Simulation summary

[B1WC] monoclinic AlInN4Sc2 (space group C2/m, monoclinic), uniaxial strain ∥ [100]: -1.6%: calculated band gap = 2.70 eV
[WC] hexagonal CuNbSn (space group P63/mmc, hexagonal): calculated band gap = 0.00 eV
[MACE-MPA-0 (machine-learned potential)] tetragonal C2CuK (space group P4/mmm, tetragonal): energy of formation = 0.21 eV per atom
[GGA-PBEsol] chalcopyrite AgAlTe2, uniaxial strain ∥ [110]: -1.6% (remark: without LO-TO splitting): top optical phonon = 316 cm⁻¹
[HSE] trigonal Mo2NiRu3 (space group P3m1, trigonal), shear strain of +0.75% between the [11-20] and [1-100] directions: density of states within about 0.2 eV of the Fermi level = 0.774 states/eV per atom, energy relative to the unstrained cell = 0.210 meV/atom, shear stress = 0.704 GPa
[HSE] cubic Cu2GaZr (space group Fm-3m, cubic), uniaxial strain ∥ [111]: -2.25%: density of states within about 0.2 eV of the Fermi level = 0.241 states/eV per atom, mean Fermi velocity = 9.126 10⁵ m/s, energy relative to the unstrained cell = 4.471 meV/atom, uniaxial stress, positive in tension = -4.543 GPa
[r²SCAN] trigonal CGaHfTa (space group P-3m1, trigonal), (11-20) biaxial strain, ε∥ = +1%, ε⊥ = 0: mean distance to the nearest neighbour = 2.382 Å, shortest distance from Hf to its first shell of neighbours = 2.246 Å, longest distance from Hf to its first shell of neighbours = 2.255 Å
[WC] rhombohedral RbRhTe2 (space group R-3m, rhombohedral), in the unit cell of KRhTe2: calculated smallest direct gap = 0.645 eV
[HSE] tetragonal MgNbPt2 (space group P4/mmm, tetragonal) (remark: without LO-TO splitting): top optical phonon = 300 cm⁻¹
[WC] trigonal Hg2Mg4SeTe5 (space group P3m1, trigonal), +1.6% [11-20] uniaxial strain, lateral dimensions fixed: calculated smallest direct gap = 0.183 eV
[r²SCAN] LaNbO4 (space group I41/a): lattice constant a = 5.406 Å, lattice constant c = 11.62 Å, density = 5.782 g/cm³, mean distance to the nearest neighbour = 1.974 Å, shortest distance from Nb to its first shell of neighbours = 1.867 Å, longest distance from Nb to its first shell of neighbours = 1.867 Å [lab value: LaNbO4 (monoclinic, C2/c): density = 5.906 g/cm³ (powder, X-ray density, XRD unit cell)]
[r²SCAN] rock salt CaO (space group Fm-3m, cubic), -1% (110) biaxial strain: lowest optical phonon at the zone centre (negative if imaginary) = 293.6 cm⁻¹
[HSE] tetragonal AsNa2Se4Tl (space group I-42m, tetragonal): calculated band gap = 2.31 eV
[r2SCAN+D3(BJ)] trigonal Mo3S5Te3Ti (space group P3m1, trigonal): lattice constant a = 3.331 Å, lattice constant c = 25.84 Å, density = 5.877 g/cm³, mean distance to the nearest neighbour = 2.493 Å
[LDA] β-white P: volume = 22.5 Å³ per atom [lab value: volume = 26.47 Å³/atom (158 K, diffraction)]
[GGA-PBEsol] monoclinic Br4Cl2HfK2 (space group C2/m, monoclinic): lowest optical phonon at the zone centre (negative if imaginary) = -27.78 cm⁻¹, mean electronic relative permittivity = 3.321, long-wavelength refractive index (mean over directions) = 1.822
[GGA-PBEsol] monoclinic Cs4Pt2S2SeTe (space group Cm, monoclinic): hole mass (harmonic mean over directions) = 0.976 m_e, shear modulus (Hill average) = 12.08 GPa, Young's modulus (Hill average) = 31.99 GPa, highest zone-centre vibration of the computed cell = 310.4 cm⁻¹, energy of mixing from Cs2PtSSe and Cs2PtSTe in the Imm2 structure = 4.317 meV/atom, Poisson's ratio (Hill average) = 0.324
[GGA-PBEsol] tetragonal GeIn2MgN4 (space group I-42m, tetragonal), -1.5% (100) biaxial strain: energy relative to the unstrained cell = 3.544 meV/atom, mean in-plane stress, positive in tension = -2.844 GPa
[BLYP] hexagonal BaF2 (space group P-62m, hexagonal): energy of formation = -4.00 eV per atom [lab value: BaF2 (Fm-3m): formation enthalpy = -286.5 kcal/mol, or -4.141 eV/atom]
[AM05] monoclinic AlGa2P2Sb (space group Cm, monoclinic), -2% (100) biaxial strain: volume = 22.2 Å³ per atom
[r²SCAN] monoclinic Cd2S2Se3TeZn4 (space group C2, monoclinic): hole mass (harmonic mean over directions) = 0.300 m_e
[r2SCAN+D3(BJ)] hexagonal CGeSi2 (space group P63mc, hexagonal), -0.75% (0001) biaxial strain: volume = 14.9 Å³ per atom
[GGA-PBEsol] cubic S3SeSr4 (space group Pm-3m, cubic): hole mass (harmonic mean over directions) = 0.465 m_e, shear modulus (Hill average) = 33.12 GPa, Young's modulus (Hill average) = 81.69 GPa, elastic constant C11 = 118.3 GPa, elastic constant C12 = 17.44 GPa
[r2SCANh] orthorhombic In6PSb5 (space group C222, orthorhombic), 0.5 GPa: calculated band gap = 0.58 eV
[GGA-PBEsol] hexagonal AlLa3Mg3Zn2 (space group P-62m, hexagonal): density of states within about 0.2 eV of the Fermi level = 0.767 states/eV per atom, shear modulus (Hill average) = 23.47 GPa, Young's modulus (Hill average) = 60.49 GPa, elastic constant C11 = 65.10 GPa, elastic constant C12 = 35.04 GPa, elastic constant C13 = 37.27 GPa
[HSE] orthorhombic HfO4Sn (space group Cmmm, orthorhombic): calculated band gap = 4.12 eV
[SG4] β-N4Si3, +2% [0001] uniaxial strain, lateral dimensions fixed: energy relative to the unstrained cell = 6.653 meV/atom, uniaxial stress, positive in tension = 10.19 GPa
[vdW-DF3-opt1] orthorhombic CSi (space group Cmmm, orthorhombic), shear strain of +4.5% between the [010] and [100] directions: energy relative to the unstrained cell = 1.156 meV/atom, shear stress = 0.602 GPa
[LDA] CuIn2 (space group Fm-3m): volume = 19.5 Å³ per atom
[HSE] cubic CTa: volume = 11.0 Å³ per atom [lab value: volume = 11.04 Å³/atom (diffraction)]
[r²SCAN] trigonal Hg4S3Se3Zn2 (space group P3m1, trigonal): volume = 25.4 Å³ per atom
[r2SCAN+D3(BJ)-ATM] orthorhombic AlNSc3 (space group Cmmm, orthorhombic): volume = 17.1 Å³ per atom